Simulation summary

NbZr3N4 in P-6m2 | DFT (PBEsol) | formation energy: -1.7 eV/atom
W$_7$Ti in No. 115 | DFT (PBEsol) | formation energy: 0.1 eV/atom
wurtzite AlN in No. 186, -2.25% uniaxial deformation along [11$\bar{2}$0] | MEAM (force field) | volume: 10 Å³/atom; vs measured: unstrained AlN (P63mc): volume = 10.43 Å³/atom (diffraction)
β-LiAl in Fd-3m | optB86b-vdW | elastic constant C44: 55.12 GPa | Poisson's ratio (Hill average): 0.213 | longitudinal speed of sound in a polycrystal: 7.316 km/s | transverse speed of sound in a polycrystal: 4.418 km/s | elastic Debye temperature: 576.4 K
ZrSiC$_2$ in No. 160, +0.75% uniaxial deformation along [0001] | DFT (PBEsol) | elastic constant C44: -20.07 GPa | energy relative to the unstrained cell: 0.695 meV/atom | uniaxial stress, positive in tension: 2.346 GPa
rock-salt ScS in Fm-3m | DFT (r2SCAN) | phonon-limited resistivity at 300 K: 34 μΩ cm; vs measured: resistivity = 20 μΩ cm (300 K)
rock-salt TiC in No. 225 | DFT (PBE) | formation energy: -0.9 eV/atom; vs measured: formation enthalpy = -185 kJ/mol (NaCl type, 298 K)
WGeV in No. 107 | DFT (PBEsol) | resistivity times mean free path, ρλ (mean over directions): 7.883 10⁻¹⁶ Ω m² | resistivity times mean free path, ρλ (in the basal plane): 9.820 10⁻¹⁶ Ω m² | resistivity times mean free path, ρλ (along c): 5.653 10⁻¹⁶ Ω m² | Poisson's ratio (Hill average): 0.325 | longitudinal speed of sound in a polycrystal: 5.346 km/s | transverse speed of sound in a polycrystal: 2.724 km/s
osarsite (OsAsS) in P21/c | DFT (PBEsol) (remark: without LO-TO splitting) | highest zone-center phonon frequency: 482 cm-1
CaCN$_2$ in No. 166 | SevenNet-l3i5 (machine-learned potential) | bulk modulus: 72 GPa
IrCuAl$_4$ in No. 97 | DFT (PBEsol) (remark: without LO-TO splitting) | highest zone-center phonon frequency: 347 cm-1
rock-salt PbTe | DFT (PBEsol) | mean lattice thermal conductivity at 300 K: 2.531 W/(m K) | mean lattice thermal conductivity at 300 K with a single isotope of each element: 2.542 W/(m K); vs measured: thermal conductivity = 0.024 W/(cm K) (273 K)
Fe$_3$Ag in No. 221 | DFT (PBE) | net magnetic moment: 1.9 μB/atom
AuCuGe$_2$ in No. 164, in the AuCuSn$_2$ lattice | DFT (PBEsol) | mean distance to the nearest neighbour: 2.666 Å | mean distance from the Ge site to its 6 nearest neighbours: 2.773 Å
MgNiSb in No. 216, in the MgPdSb lattice | DFT (LDA) | net magnetic moment: 0.0 μB/atom
Ti$_2$RuCu in No. 123 | DFT (PBEsol) | density of states within about 0.2 eV of the Fermi level: 0.972 states/eV per atom | mean Fermi velocity: 2.577 10⁵ m/s | shear modulus (Hill average): 67.00 GPa | Young's modulus (Hill average): 179.1 GPa | elastic constant C11: 282.2 GPa | elastic constant C12: 147.8 GPa
RhO$_2$ in No. 136, (110) in-plane biaxial strain of -1.5% | DFT (PBEsol) | electron-phonon coupling constant λ: 0.177 | electrons' mean free path at 300 K: 12.06 nm
In$_2$BPSb$_2$ in No. 119 | DFT (PBEsol) (remark: doubtful) | density of states within about 0.2 eV of the Fermi level: 0.096 states/eV per atom
IrCuAl2 in P4/mmm | DFT (LDA) | elastic constant C13: 162.7 GPa | elastic constant C33: 233.8 GPa | elastic constant C44: 121.5 GPa | Poisson's ratio (Hill average): 0.307 | longitudinal speed of sound in a polycrystal: 5.522 km/s | transverse speed of sound in a polycrystal: 2.915 km/s
MgCdS2 in P3m1, -1.5% uniaxial strain along [0001] | PBE+D3(BJ) | energy relative to the unstrained cell: 1.188 meV/atom | uniaxial stress, positive in tension: -0.892 GPa
rock-salt BaS in Fm-3m, +1% biaxial strain in the (001) plane | DFT (r2SCAN) | hole mass (harmonic mean over directions): 0.634 m_e | energy relative to the unstrained cell: 1.996 meV/atom | mean in-plane stress, positive in tension: 1.041 GPa
Ni$_3$Ti$_2$S$_2$ in No. 166, in the Ni$_3$Sn$_2$S$_2$ lattice | DFT (PBEsol) | net magnetic moment: 0.1 μB/atom
B2 IrAl in Pm-3m, at 2 GPa | DFT (r2SCAN) | electron-phonon coupling constant λ: 0.096 | electrons' mean free path at 300 K: 126.3 nm
RhAgCu$_2$ in No. 156 | DFT (PBEsol) (remark: without LO-TO splitting) | highest zone-center phonon frequency: 251 cm-1